{"formula": "Ga2PAs", "sg": "P3m1", "case": "(11-20) face, 3.9 Å thick film", "xc": "HSE06@PBE", "electron affinity (EA) [eV]": 3.50}
{"formula": "Bi2OS2", "sg": "P4/nmm", "case": "nanosheet, 1L", "xc": "r2SCAN+D3(BJ)", "electron affinity (EA) [eV]": 3.93}
{"formula": "Pb2Be2MgS5", "sg": "C2/m", "case": "(100) surface, 6.4 Å film", "xc": "HSE06@PBE", "electron affinity (EA) [eV]": 4.51}
{"formula": "Ga2InSb3", "sg": "Imm2", "case": "(100) face, 8.8 Å thick film", "xc": "HSE06 hybrid DFT", "electron affinity (EA) [eV]": 3.66}
{"formula": "2H-GaAs", "case": "(11-20) face, 8.0 Å thick film", "xc": "HSE06@PBE", "electron affinity (EA) [eV]": 3.53, "experiment": "GaAs (cubic, F-43m): electron affinity 4.07 eV"}
{"formula": "K2S", "sg": "Fm-3m", "case": "(111) surface, 12.5 Å film", "xc": "DFT-LDA", "electron affinity (EA) [eV]": 1.33}
{"formula": "InSb", "case": "(110) slab, slab thickness of about 11 Å", "xc": "PBE0@PBE", "electron affinity (EA) [eV]": 3.39}
{"formula": "Ga2TeS", "case": "nanosheet", "xc": "DFT (PBEsol)", "electron affinity (EA) [eV]": 3.87}
{"formula": "AlS", "case": "Cd(Al) center in a sheet, site fraction 1/18", "xc": "HSE06 hybrid DFT", "remark": "doubtful", "electron affinity (EA) [eV]": 5.26}
{"formula": "InLiO2", "sg": "I4_1/amd", "case": "(110) face, 9.2 Å thick film", "xc": "rVV10", "electron affinity (EA) [eV]": 4.10}
{"formula": "AlInN2", "sg": "P3m1", "case": "(11-20) face, 5.0 Å thick film", "xc": "PBE+D3(BJ)", "electron affinity (EA) [eV]": 4.37}
{"formula": "LaSO", "sg": "Cmce", "case": "(110) face, 5.4 Å thick film", "xc": "DFT (PBE)", "electron affinity (EA) [eV]": 1.78}
{"formula": "HgCdTe2", "sg": "R3m", "case": "(11-20) face, 9.4 Å thick film", "xc": "DFT (PBE)", "electron affinity (EA) [eV]": 4.24}
{"formula": "CsCl-type CsBr", "case": "(110) face, 9.0 Å thick film", "xc": "SCAN", "electron affinity (EA) [eV]": 0.81}
{"formula": "wurtzite AlN", "sg": "P63mc", "case": "(10-10) surface, 5.4 Å film", "xc": "DFT (PBE)", "electron affinity (EA) [eV]": 3.16, "experiment": "AlN (P63mc): electron affinity 1.9 eV"}
{"formula": "rock-salt RbCl", "sg": "Fm-3m", "case": "(001) face, 16.3 Å thick film", "xc": "PBE+D3", "electron affinity (EA) [eV]": 1.18, "experiment": "RbCl (Fm-3m): electron affinity 0.5 eV (film, photoelectric yield with synchrotron radiation)"}